Computed values

PET-OMat-S (machine-learned potential) run on TaN [P6₃/mmc] finished: mean atomic volume = 10.9 Å³ per atom [observed: volume 9.89 Å³/atom (diffraction)]
PBE run on Ge₃Sn₃Si₂ [Cm] finished: mean atomic volume = 27.7 Å³ per atom
MACE-MPA-0 (machine-learned potential) run on Co₃Cu [Pm3̄m] finished: mean atomic volume = 11.2 Å³ per atom
PBEsol run on Li₂CdSn [Fm3̄m] finished: mean atomic volume = 18.1 Å³ per atom
PBEsol run on CsCd₄P₃ [R3̄m] finished: mean atomic volume = 25.3 Å³ per atom
MACE-MPA-0 (machine-learned potential) run on Li₄SiGeO₆ [Cm] finished: mean atomic volume = 10.7 Å³ per atom
r2SCAN run on Mg₃SSe₂ [P3m1] finished: mean atomic volume = 24.9 Å³ per atom
PBEsol run on zinc-blende GaSb [F-43m] finished: mean atomic volume = 28.5 Å³ per atom
LDA run on Y₃In₃Al₂N₈ [Cm] finished: mean atomic volume = 11.9 Å³ per atom
MACE-MPA-0+D3(BJ) (machine-learned potential) run on AlGa₅N₆ [P31m] finished: mean atomic volume = 11.3 Å³ per atom
PBE run on Hg₃Zn₃Te₂SSe₃ [P31m] finished: mean atomic volume = 28.2 Å³ per atom
EAM (force field) run on Ni₃AgAl₆ [P3̄m1] finished: mean atomic volume = 16.7 Å³ per atom
LDA run on Sn3SiGe4 [P-43m] finished: mean atomic volume = 25.4 Å³ per atom
MACE-MPA-0 (machine-learned potential) run on Zn₅Se₄Te [I4̄m2] finished: mean atomic volume = 24.9 Å³ per atom
PBE run on InGa₃Sb₃As [Amm2] finished: mean atomic volume = 30.1 Å³ per atom
LDA run on Mg2TiSnO6 [R3] finished: mean atomic volume = 10.5 Å³ per atom
PBEsol run on Li₄BrCl₃ [Pm3̄m] finished: mean atomic volume = 17.2 Å³ per atom
PBE+D3(BJ) run on MgZnSSe [P3m1] finished: mean atomic volume = 22.5 Å³ per atom
r2SCAN+rVV10 run on NiAl [R-3m] finished: mean atomic volume = 12.1 Å³ per atom [observed: NiAl (Pm-3m): volume 11.96 Å³/atom (diffraction)]
MACE-MPA-0 (machine-learned potential) run on Na₃Li₅Se₄ [P4̄3m] finished: mean atomic volume = 21.7 Å³ per atom
PBEsol run on RhCoPt₂ [C2/m] finished: mean atomic volume = 13.7 Å³ per atom
MACE-MPA-0+D3(BJ) (machine-learned potential) run on AlGa₂B₃N₃As₃ [P6̄2m] finished: mean atomic volume = 14.5 Å³ per atom
PBEsol run on TiCu₆Ni [Pmm2] finished: mean atomic volume = 11.8 Å³ per atom
SevenNet-l3i5+D3(BJ) (machine-learned potential) run on GeSnO₄ [Cmmm] finished: mean atomic volume = 11.0 Å³ per atom